Simulation summary

According to r2SCAN, Zr₂TiO₆ (Pbcn) has an electronic permittivity of 5.42, a lowest optical vibration at Γ of 71 cm⁻¹ and a highest vibration at Γ, with the longitudinal shift of 844 cm⁻¹. At the r2SCAN+U level, the (121) facet of inverse spinel nickel gallate (Imma) (remark: may be polar) shows a surface energy of 1.67 J/m2. According to r2SCAN, LiVFeGe (F-43m) has an energy of formation of -0.20 eV/atom. According to r2SCAN, CuBe2BS4 (I-4) (temperature: 300) has a lattice thermal conductivity in its best direction at 300 K by the Boltzmann equation in r2SCAN of 22.84 W/(m K), a mean lattice thermal conductivity with one isotope of each element at 300 K by the Boltzmann equation in r2SCAN of 22.40 W/(m K), a share of the heat-carrying phonons' scattering that is by four-phonon collisions at 300 K by the Boltzmann equation in r2SCAN of 5.8 %, a free path beyond which half of the heat is carried at 300 K by the Boltzmann equation in r2SCAN of 295.8 nm, a lattice thermal conductivity along a at 300 K by the Boltzmann equation in r2SCAN of 22.84 W/(m K) and a lattice thermal conductivity along b at 300 K by the Boltzmann equation in r2SCAN of 22.84 W/(m K). At the r2SCAN level, full-Heusler Fe₂TiGe (Fm-3m) shows a volume of 11.8 Å³/atom. According to r2SCAN, LaMo2Si2C (P4/mmm) has a bulk modulus of 174 GPa. At the the Bethe-Salpeter equation for an X-ray absorption spectrum (on r2SCAN's bands) level, LiBe5NOF12 (Cm) (element: N) shows a cross-section at the first peak of the N K edge by the Bethe-Salpeter equation of 16.62 Mb. At the r2SCAN level, Cr₅B₃ (I4/mcm) shows a phonon-limited resistivity at 300 K along the best direction of 22.98 μΩ cm. At the PBEsol level, Ti₃BeC₃ (P6₃/mmc) shows a shear modulus of 101 GPa and a Young's modulus of 262 GPa. At the HSE06, on the structure from r2SCANh level, ordered Cd₀.₂₅Zn₀.₇₅SiAs₂ (P-4) shows an electronic permittivity in HSE06 of 10.34. At the r2SCAN level, CaCu₂Al (R-3m) shows a volume of 19.2 Å³/atom. At the r2SCAN level, Ag₂Cr₃Hf₄Si₃O₂₄ (Pnc2) shows a shear modulus of 36 GPa and a Young's modulus of 92 GPa. At the r2SCAN level, CuAu₂TaTeSe₃ (Cm) shows a net moment of 0.00 μB/atom. According to r2SCAN, from the Fermi surface, LiAg₂Sb (I4/mmm) has a mean plasma frequency of 3.99 eV. In the lab, CoO(OH) (P63/mmc) shows a volume of 7.77 Å³/atom (diffraction). According to r2SCAN+rVV10, cobalt oxyhydroxide (CoO(OH)) (Pnma) has a volume of 7.7 Å³/atom. At the r2SCAN+rVV10 level, the (221) facet of ordered GaTiTa₀.₅Nb₀.₅O₆ (Cmm2) shows a surface energy of 1.36 J/m2. At the HSE06 level, ordered BeGe₀.₅Si₀.₅N₂ (I-4) shows a calculated least direct gap of 4.83 eV and a calculated band gap with spin-orbit coupling of 4.70 eV. When PbTiO3 (P4mm) is measured, the thermal conductivity is 2 W/(m K) (single crystal). At the Boltzmann equation in r2SCAN level, tetragonal lead titanate (temperature: 300) shows a mean lattice thermal conductivity at 300 K by the Boltzmann equation in r2SCAN of 5.74 W/(m K), a lattice thermal conductivity in r2SCAN at 300 K in the worst direction of 3.95 W/(m K), a ratio of the lattice thermal conductivity in r2SCAN at 300 K in the best direction to that in the worst of 1.7, a mean width of the phonons, as a share of their frequency, in r2SCAN at 300 K of 3.6 % and a share of the lattice thermal conductivity that is tunnelling between modes at 300 K by the Boltzmann equation in r2SCAN of 6.55 %. According to rev-vdW-DF2, LiMoOCl2F3 (C2/m) has a volume of 17.4 Å³/atom. At the r2SCAN level, Ba2BiMgO6 (Fm-3m) shows a volume of 14.5 Å³/atom. At the r2SCAN level, the (210) facet of K₂IrTaO₆ (Fm-3m) shows a work function of 4.45 eV. At the r2SCAN+rVV10 level, As₂Se₂S (R-3m) shows a density of 5.10 g/cm³, an energy above competing phases of 46 meV/atom and a cohesive energy of 3.03 eV/atom. According to strained cells' levels (r2SCAN, without spin-orbit coupling), magnesium polonide (MgPo) (P6₃/mmc) (temperature: 900, bands: hse06, carriers: electrons, doping: 19) has an electrons' deformation potential of 1.3 eV. According to r2SCAN, the (100) facet of BeZnSnGeAs₄ (I-4) has a surface energy of 0.92 J/m2. According to HSE06, Sn3TeS6 (C2) has a calculated band gap of 0.79 eV. According to HSE06, ZnBe₄Te₄S (R3m) has a volume of 21.9 Å³/atom. According to r2SCAN, indium monoxide (InO) (I4/mmm) has an electronic permittivity behind the polarons of 5.25 and a static permittivity behind the polarons of 10.2. At the r2SCAN level, the (20-23) facet of BaNi₉P₅ (P6₃/mmc) (no spin) shows a surface energy of 1.44 J/m2. At the r2SCAN level, KSbS₂ (Cc) shows an electronic permittivity by r2SCAN of 4.71. According to r2SCAN, Be₂ScSbO₆ (R-3) has a density of 4.68 g/cm³, an energy above competing phases of 74 meV/atom and a cohesive energy of 5.77 eV/atom. At the PBEsol level, cobalt monoboride (CoB) (Pnma) shows a mean linear thermal expansion at 300 K in the full quasi-harmonic approximation by PBEsol of 7.5 10⁻⁶/K and a share of the positive part of the expansion at 300 K that modes with a negative Grüneisen parameter cancel, by PBEsol of 0.00 %. At the strained cells' stresses (r2SCAN+rVV10) level, PbSn₂TeSe₂ (Pnma) (temperature: 600, bands: hse06, carriers: electrons, doping: 19) shows a longitudinal modulus, as AMSET was given it of 49 GPa.